DFT results

| Formula | Symmetry | Case | observed | Theory | Remark | Result |
|---|---|---|---|---|---|---|
| PbGa$_2$O$_4$ | Ama2 | - | a = 8.575, b = 9.424, c = 5.22 Å (diffraction, on the paper's own axes) | DFT (PBEsol) | - | unit cell dimension a 8.554 Å; unit-cell parameter b 9.362 Å; c-axis length 5.250 Å |
| GeSc$_2$SeTe$_2$S | Imm2 | - | - | PET-OMAD-S (machine-learned potential) | doubtful: the cell and its end members may not have kept one structure | mixing energy relative to GeSc$_2$SeTe$_3$ and GeSc$_2$SeS$_3$ in the Imm2 structure 39.97 meV atom⁻¹ |
| rock salt YN(001) slab | - | thickness t = 4.9 Å | - | HSE06@PBE | - | ionization energy 3.62 eV |
| Sb$_8$Te$_5$S$_7$ | Pm | - | - | HSE06@PBE | - | calculated band-gap energy 0.75 eV |
| InGa$_5$P$_5$As | P3m1 | point defect $\mathrm{Ti_{Ga}}$ (site 4 of 5), Ti doping level: 20% | - | HSE06 hybrid DFT | - | calculated electronic gap between occupied and empty levels 0.000 eV; net magnetic moment of the simulation cell (spin only) 1 μB; largest single-site spin moment (m$_{max}$) 0.865 μB |
| alpha-quartz GeO$_2$(0001) slab | - | thickness t = 19.0 Å | - | DFT (PBE) | doubtful: it includes the strain energy of another functional's geometry | surface formation energy 0.70 J m⁻² |
| MoSTe | P$\bar{3}$m1 | point defect $\mathrm{Re_{Mo}}$ (next to 6 Te), Re doping level: 8.33% | - | DFT-LDA | doubtful | net magnetic moment of the simulation cell (spin only) 0.002 μB; largest single-site spin moment (m$_{max}$) 0.001 μB |
| orthorhombic SrCuO$_2$ | - | neutral point defect $\mathrm{V_{O}}$ (6-fold site), 32-atom host supercell, chemical potentials taken from the elemental phases | - | r2SCAN meta-GGA | doubtful: it includes the strain energy of another functional's geometry | E$_f$ 4.27 eV |
| Ga$_2$PAs | R3m | point defect $\mathrm{Si_{P}}$ (site 2 of 2), Si doping level: 25% | - | DFT (PBE) | - | unit cell dimension a 3.980 Å; c-axis length 39.34 Å; average of the 4 shortest interatomic distances from the doping site 2.455 Å; ΔV/V (per-atom volumes) 1.088 % |
| Sb$_4$Se$_3$Te$_3$ | Pmn2$_1$ | freestanding sheet, layer number N = 1 | - | PBE+D3(BJ) | - | formation energy per atom -0.08 eV per atom |
| In3AlPAs3 | P3m1 | neutral In vacancy (site 1 of 3), 32-atom cell | - | LAK | doubtful | net magnetic moment of the simulation cell (spin only) 1.095 μB |
| NaLiCl2 | P4/mmm | - | - | DFT (PBEsol) | - | unit cell dimension a 3.796 Å; c-axis length 5.365 Å; crystal density 2.166 g/cm³; average nearest-neighbor distance 2.682 Å; closest atom–atom distance 2.682 Å |
| NbSSe | P-6m2 | neutral S-on-Se antisite, 24-atom cell, from the pure elements | - | PBE+D3(BJ) | - | E$_f$ -0.53 eV |
| CrFe$_4$(100) slab | C2/m | thickness t = 5.7 Å | - | DFT (PBE) | doubtful | magnetic moment per atom 1.84 μ_B/atom |
| HfSSe | P3m1 | neutral S vacancy (site 2 of 3), 36-atom cell | - | DFT-LDA | doubtful: the moment doesn't fit the electron count, so bands are partly filled on this k-mesh | net magnetic moment of the simulation cell (spin only) 1.7 μB; largest single-site spin moment (m$_{max}$) 0.354 μB |
| TiN(001) slab | - | thickness t = 4.2 Å | - | DFT (PBEsol) | - | density of states within about 0.2 eV of the Fermi energy 0.516 states/eV per atom |